Simulation summary

## Si₉O₁₆(OH)₄ (space group No. 82)
r2SCAN+rVV10 results
volume: 14 Å³/atom

## Ca₂ScSbO₆ (space group No. 146)
r2SCANh results
computed VBM–CBM gap: 5.8 eV

## RbRuCl₆ (space group No. 148)
r2SCAN+rVV10 results
ΔHf: -1.2 eV/atom

## Ni₂GaOF₅ (space group No. 29)
r2SCAN+U results
density: 5.14 g cm⁻³
signed distance to the hull of all other phases (positive above): 17 meV/atom

## CsAuAs2 (space group R-3)
r²SCAN results
volume: 35 Å³/atom

## Li2CoSiO4 (space group I-42m), gap: HSE06, wavelength: 589, thickness: 500
an independent-particle absorption spectrum (r2SCAN+U, shifted to HSE06's gap) results
V-number: 47.2

## 3R-TaS₂
r2SCAN+rVV10 results
ΔHf: -1.2 eV/atom
experimental value: TaS2 (P63/mmc): formation enthalpy -354 kJ/mol (powder, Kubaschewski's thermochemical tables)

## LiCrSe₂ (space group No. 164)
the learned potential PET-OMATPES, at its own relaxed structure and not DFT's results
volume V from ML-potential-only geometry optimization: 17.78 Å³/atom
MLFF formation energy at the MLFF-optimized geometry: -1.107 eV/atom
MLIP hull distance at the MLIP-optimized geometry: 76 meV/atom

## Ca₂Ir₂Hg (space group No. 71)
r²SCAN results
volume: 22 Å³/atom

## Ni₂ScSbO₆ (space group No. 146)
spin-polarised G0W0@r2SCAN (with PBE+U's spin-orbit coupling added) results
exchange splitting of the conduction band edge from G0W0 on top of r2SCAN including spin-orbit coupling: 0.00 eV
G0W0 quasiparticle band gap including spin-orbit coupling (r2SCAN starting point): 3.92 eV
position of the lowest empty d state relative to the CBM from r²SCAN-based G₀W₀ with spin-orbit coupling: 0.56 eV

## KNa₂P (space group No. 225)
AFQMC on cohesion (with the RPA's size correction) results
cohesive energy from auxiliary-field quantum Monte Carlo: 2.04 eV/atom
ratio of the correlation contribution to the total cohesive energy: 54 %

## KMoF₄ (space group No. 15)
r²SCAN results
maximum magnetic moment on an individual atom: 0.95 μ_B
μ_0M_s: 0.00 T
magnetic energy difference ΔE = E_other − EFM (lowest-energy other order): -234 meV per magnetic atom

## Cs2NaInBi2 (space group Ibam)
GGA-PBE results
volume: 43 Å³/atom

## Re2TcNi2 (space group Cmcm)
r2SCAN+rVV10 results
remark: the magnetic order is undecided
maximum magnetic moment on an individual atom: 0.22 μ_B
μ_0M_s: 0.10 T
unsigned degree of spin polarisation at EF: 13 %
magnetic energy difference ΔE = E_other − EFM (lowest-energy other order): 2.7 meV per magnetic atom

## YRe2 (space group Fd-3m)
r²SCAN results
volume: 19 Å³/atom

## CuCr₂O₇ (space group No. 5)
a learned potential, which relaxed it where DFT didn't results
volume V from ML-potential-only geometry optimization: 13.52 Å³/atom
MLFF formation energy at the MLFF-optimized geometry: -1.380 eV/atom
MLIP hull distance at the MLIP-optimized geometry: 33 meV/atom